Computed values

* wurtzite AlN (P63mc): r2SCAN+rVV10 cell volume per atom 10.3 A^3/atom [experiment: volume 10.43 Å³/atom (diffraction)]